compound  space group  case  method  result  observed
monoclinic germanium monophosphide  No. 12  -  DFT-r2SCAN  D_calc 3.78 g/cm^3; energy relative to competing phases -13 meV/atom; cohesive energy (E_coh) 3.66 eV/atom  GeP (tetragonal high-pressure phase (distorted NaCl), quenched, I4mm): density 4.9 g/cm³ (X-ray density)
LuAlO3 (lutetium orthoaluminate)  No. 62  -  DFT-PBE  formation energy from the elements -3.25 eV/atom  -
Sr2Ta2O7 (strontium pyrotantalate)  No. 63  -  r²SCANh  mean atomic volume 13.9 Å^3/atom  Sr2Ta2O7 (Cmc21): volume 13.84 Å³/atom (diffraction)
BaCeO3 (barium cerium oxide)  No. 148  -  DFT-r2SCAN  net magnetization 0.00 Bohr magnetons per atom  -
B6Sn  No. 221  no spin  DFT-PBE  formation energy from the elements 0.17 eV/atom  -
CsMn4PSe3  No. 38  -  r²SCAN+rVV10  formation energy from the elements -0.91 eV/atom  -
Ba5C2Mn6P6  No. 8  -  DFT-r2SCAN  net magnetization 0.00 Bohr magnetons per atom  -
BeCaHP  No. 156  -  diffusion Monte Carlo on cohesion (with LDA's fixed nodes)  atomisation energy per atom calculated with diffusion QMC 3.59 eV/atom  -
SrZn2  No. 131  -  DFT-r2SCAN  formation energy from the elements -0.25 eV/atom  -
RbNaS  P4/nmm  -  r²SCAN+rVV10  shear modulus μ 13.1 GPa; E 34 GPa  -
LuPaRh2  No. 38  -  DFT-r2SCAN  D_calc 12.61 g/cm^3; cohesive energy (E_coh) 6.30 eV/atom; Fermi-level density of states 0.771 per eV per atom  -
TaNi3Al2  Cmmm  -  DFT-r2SCAN  computed energy gap 0.00 eV  -
ThTaN3  Pnma  -  DFT-PBE  formation energy from the elements -1.45 eV/atom  -
FeO5Sr4  No. 71  -  r²SCAN+rVV10  maximum local magnetic moment 3.24 μB; saturation magnetisation μ_0M_s 0.00 T; FM stabilisation energy against the most favourable competing order -129 meV per magnetic atom  -
As2TeSe2  Cmc21  -  r²SCAN+rVV10  ε(0) 12.9  -
Ag8CoO  No. 129  -  DFT-r2SCAN  maximum local magnetic moment 2.38 μB; saturation magnetisation μ_0M_s 0.20 T; absolute value of the spin polarization at EF 5 %  -
Na3Cu2SbO6  C2/m  -  DFT-HSE06  computed energy gap 3.89 eV  -
BaCu2O2  No. 122  -  DFT-HSE06  computed min. direct gap 3.21 eV  -
AgBr2Rb  No. 63  -  r²SCAN+rVV10  shear modulus μ 9 GPa; E 24 GPa  -
ordered Zr0.2Ti0.8C  No. 87  -  DFT-PBE  D_calc 5.27 g/cm^3; energy relative to competing phases 53 meV/atom; cohesive energy (E_coh) 7.45 eV/atom; Fermi-level density of states 0.15 per eV per atom  -
Bi3Lu2Mg  No. 193  -  DFT-r2SCAN  formation energy from the elements -0.61 eV/atom  -
Cs2Sn3Se7  C2  -  DFT-HSE06  computed energy gap 1.61 eV  -
CsCl-type FeV  -  -  DFT-r2SCAN  D_calc 7.00 g/cm^3; energy relative to competing phases 55 meV/atom; cohesive energy (E_coh) 4.72 eV/atom; Fermi-level density of states 0.83 per eV per atom  -
CsP3Rb  No. 69  -  DFT-HSE06  computed energy gap 1.37 eV  -